Simulation summary

Within PET-OMat-S (machine-learned potential), the P_S defect in 2H-MoS2 (+1.5% (0001) epitaxial strain, dopant fraction 1/16) (remark: doubtful: it includes the strain energy of another functional's geometry) is found to have a substitution energy E_sub of 1.53 eV.

Within vdW-DF-cx, the Ag_Ru defect in RuPt in R-3m, rhombohedral (biaxially strained by +1% in the (0001) plane ({111} in cubic notation), substituted fraction 1/16) is found to have an average DOS within approximately ±0.4 eV of the Fermi level of 1.256 states/eV per atom.

Within MACE-MPA-0 (machine-learned potential), the (100) facet of CaMnSi in P4/nmm, tetragonal (thickness t = 9.7 Å) is found to have a specific surface energy of 1.10 J/m2.

The H_i^0 defect in W2MoS6 in Cm, monoclinic (calculated in a cell of 36 atoms) was studied in rVV10, where its maximum host-atom displacement Δr_max equals 0.043 Å.

Within WC, the (010) surface of FeB4 in Pnnm (7.9 Å film) is found to have a net magnetization of 0.05 μB per atom.

Within HSE06, the Sn_P defect (site 1 of 2) in Al5P2As2Sb in Imm2, orthorhombic (1 of 6 replaced) is found to have a calculated maximum gap around the Fermi energy of 1.359 eV and a calculated energy of the lowest unoccupied state relative to the highest occupied state of 0.000 eV.

Within r2SCAN, SiSe2 in I-42d, tetragonal (remark: doubtful: it includes the strain energy of another functional's geometry) is found to have a formation energy from the elements of -0.50 eV per atom. When SiSe2 (Ibam) is measured, the formation enthalpy is -180 kJ/mol (298 K, thermochemical tables).

A free-standing 2D crystal of beta-MgCl2 in P-3m1, trigonal (2 ML) was studied in PBE+D3(BJ), where its calculated VBM–CBM gap equals 5.93 eV. When bulk MgCl2 (R-3m) is measured, the band gap is 9.2 eV.

A sheet of AlB3P4 was studied in r2SCAN, where its E_vac − E_VBM equals 5.38 eV.

C54 TiGe2 was studied in PBEsol, where its unit-cell parameter a equals 4.992 Å, its b-axis lattice constant equals 8.526 Å, its lattice constant c equals 8.732 Å, its crystal density equals 6.904 g/cm³, its mean distance to the closest neighbouring atom equals 2.609 Å and its minimum distance between any two atoms equals 2.609 Å. Experimentally, TiGe2 (Fddd) has a = 8.611, b = 5.031, c = 8.789 Å (powder XRD, on the paper's own axes) and a density of 6.69 g/cm³ (TiSi2 type, X-ray).

Within PBEsol0, a neutral Ga vacancy (next to 3 La and 6 Mg) in Mg3La3TlGa2 in P3 (27-atom cell) is found to have a maximum local spin moment of 0.137 μ_B.

The Ga_Ge defect in rhombohedral CsGeBr3 (1 of 7 replaced) was studied in PBE (remark: doubtful: it includes the strain energy of another functional's geometry), where its substitution energy E_sub equals 0.16 eV.

The Va_O^0 defect in wurtzite CdO (cadmium-rich, 36 atoms/cell) was studied in PET-OMat-S (machine-learned potential), where its ΔEf equals 0.50 eV.

Within PBEsol, the (010) facet of TaNbAsP in Imm2, orthorhombic (thickness t = 3.4 Å) (remark: doubtful) is found to have a vacuum work function of 4.93 eV.

The (11-20) surface of MgCuZnO3 in P3m1 (9.6 Å film) was studied in PBEsol, where its average DOS within approximately ±0.2 eV of the Fermi level equals 0.451 states/eV per atom, its degree of spin polarisation around EF equals -47.69 % and its maximum local spin moment equals 0.496 μ_B.

Cd2AsCl in R3m, rhombohedral was studied in PBEsol (remark: doubtful), where its Voigt–Reuss–Hill shear modulus equals 9.30 GPa, its isotropic Young's modulus in the Voigt–Reuss–Hill (VRH) scheme equals 25.49 GPa, its elastic stiffness coefficient c11 equals 68.05 GPa, its elastic stiffness coefficient c12 equals 42.99 GPa, its elastic stiffness coefficient c13 equals 17.00 GPa and its elastic stiffness coefficient c33 equals 35.20 GPa.

Within PBE, the (110) surface of inverse Heusler Mn2RuSi in F-43m (8.1 Å film) (remark: doubtful) is found to have a vacuum work function of 4.46 eV.

Within PBE, LiSbSn2O6 in R3, rhombohedral is found to have a unit-cell parameter a of 5.631 Å and a lattice constant c of 14.17 Å.

A sheet of 4Hc-TaSe2 in P63mc (1 layer) was studied in rev-vdW-DF2, where its vacuum work function equals 5.54 eV. Measurements on TaSe2 (P63/mmc) find a work function of 5.5 eV (film, 4 layers, in-situ ultraviolet photoemission).

A sheet of PbSe in Cmcm (1 layer) was studied in HSE06@PBE, where its electron affinity equals 3.06 eV. In experiments on PbSe (Fm-3m), the electron affinity is 4.2 eV.

The Li_i^0 defect in YAlO3 in Imma, orthorhombic (calculated in a cell of 40 atoms) was studied in r2SCAN, where its calculated maximum gap around the Fermi energy equals 4.523 eV and its calculated energy of the lowest unoccupied state relative to the highest occupied state equals 0.160 eV.

Ge2SSe in Pmn21 was studied in rev-vdW-DF2, where its unit-cell parameter a equals 3.789 Å, its b-axis lattice constant equals 10.81 Å and its lattice constant c equals 4.349 Å.

The Va_Pd^0 defect in Pd3Zn in P63/mmc, hexagonal (calculated in a cell of 24 atoms) was studied in rev-vdW-DF2 (remark: doubtful), where its average DOS within approximately ±0.4 eV of the Fermi level equals 0.787 states/eV per atom.

Within PBEsol, the (001) facet of Ta3Ge4Si2 in C2, monoclinic (thickness t = 13.4 Å) is found to have a mean distance to the closest neighbouring atom of 2.594 Å, a slab thickness between the outermost nuclei of 11.71 Å and a minimum distance between any two atoms of 2.549 Å.